First-principles data

With an independent-particle absorption spectrum (r²SCAN, shifted to HSE06's gap), we obtain for Zn8Te7Se [P-42m, No. 111] a theoretical absorption onset offset E_onset − Eg of 0.04 eV.
With Boltzmann equation in r²SCAN+U, we obtain for CrErTeO6 [P-31c, No. 163] an off-diagonal share of the phonon thermal conductivity at room temperature in an r2SCAN+U BTE calculation of 2.38 % and a mean phonon Γ/ω at room temperature (r2SCAN+U BTE) of 0.75 %.
With r²SCAN+U, we obtain for V4Mn3Cs3O16 [P-1, No. 2] (remark: without scattering by spins) a κph,a (300 K, r2SCAN+U BTE) of 1.09 W/(m·K), a lattice contribution to the thermal conductivity along b at room temperature (Peierls–Boltzmann equation, r2SCAN with a Hubbard U correction) of 1.08 W/(m·K), a phonon thermal conductivity in the c direction at room temperature from the BTE with r2SCAN+U force constants of 0.40 W/(m·K), a largest principal value of the r2SCAN+U BTE lattice thermal conductivity tensor at room temperature of 1.28 W/(m·K) and a κl,avg (300 K, isotopically pure, BTE, r²SCAN+U) of 0.87 W/(m·K).
Calculations on Si2Te [Cmcm, No. 63] with Boltzmann equation in r²SCAN+rVV10 (remark: without scattering by electrons) yield a κL anisotropy (max/min) at room temperature from the r²SCAN phonon BTE of 20.02, a lattice thermal conductivity along the least conductive direction at room temperature (dispersion-corrected r2SCAN) of 1.27 W/(m·K) and a directionally averaged lattice thermal conductivity κL at room temperature from the r2SCAN phonon BTE of 14.69 W/(m·K).
Calculations on the (110) surface of InAlSb2 [I-42d] with r2SCAN yield an E_surf of 0.5 J/m^2.
With HSE06, we obtain for Ni3Zr3Sb4 [I-43d, No. 220] a κ_lat (a axis, 300 K, HSE06 BTE) of 4.52 W/(m·K), a HSE06 phonon thermal conductivity in the b direction at room temperature from Boltzmann transport theory of 4.52 W/(m·K), a component of the lattice thermal conductivity tensor along c at room temperature (DFT-HSE06, BTE) of 4.52 W/(m·K), a mean free path above which phonons carry half of the heat at room temperature (Boltzmann transport, HSE06) of 35.5 nm, a mean phonon thermal conductivity κph at room temperature for isotopically pure material (Boltzmann transport, HSE06) of 4.83 W/(m·K) and a HSE06-BTE ratio of four-phonon to total scattering for heat-conducting modes at room temperature of 4.3 %. Measurements on it find a thermal conductivity of 4.3 W/(m K) (polycrystal, 295 K, measured total thermal conductivity) and a thermal conductivity of 4.588 W/(m K) (300 K).
Calculations on PbPd2Ca2 [Fdd2, No. 43] with r2SCAN yield an atomic volume of 24 Å^3/atom.
With r2SCAN, we obtain for In2Zn3Se6 [R3, No. 146] a volumetric mass density of 5.28 g/cm3, an energy relative to competing phases of 19 meV atom⁻¹ and an E_coh per atom of 2.99 eV per atom.
Calculations on LiTl4F5 [I4/m] with r²SCAN+rVV10 yield a theoretical band-gap energy of 2.6 eV.
Calculations on AlPt3Ca3 [Cmcm, No. 63] with the Boltzmann equation for a metal (r²SCAN, scaled by Ziman's formula, with PBEsol's spin-orbit correction) yield a phonon-limited electrical resistivity at 77 K from the Ziman formula of 5.21 μΩ cm.
Calculations on Ga2Ag2SeS3 [C2, No. 5] with HSE06 yield a theoretical smallest direct gap of 2.03 eV and a theoretical fundamental gap including spin–orbit effects of 2.02 eV.
Calculations on Ti2Sc2O7 [C2/m, No. 12] with the Bethe-Salpeter equation for an X-ray absorption spectrum (on r²SCAN's bands) (remark: at one of O's 3 sites) yield a BSE absorption cross-section at the first O K-edge peak of 1.74 Mb.
With HSE06, we obtain for RuYCaSrO6 [P2_1, No. 4] a theoretical band-gap energy of 2.5 eV.
With Meep, on r²SCAN, we obtain for IrMnZr [Imma, No. 74] a photomask dense-line image contrast of 92.1 % and a mask's best-focus shift between two pitches of 11.2 nm.
With r²SCAN+rVV10, for the best-conducting or the mean polarisation, we obtain for Bi2Y3Te [P-3m1, No. 164] (remark: above a zero of ε1 at 0.98 eV that is too damped to count) a lowest plasmon excitation energy (polarization-averaged or polarized along the best-conducting direction) of 15.25 eV.
Calculations on Ga2TeS2 [I4_1md, No. 109] with r²SCAN with independent particles and HSE06's gap yield a Vd of 11.7, a spread of the absorption onset energy E_onset between polarisations of 0.05 eV, an electronic contribution to the relative permittivity at the independent-particle level of 6.02, a maximum theoretical power conversion efficiency (PCE) of a solar absorber layer 500 nm thick of 2.7 % and an optical absorption coefficient α at 589 nm of 0.00 per μm.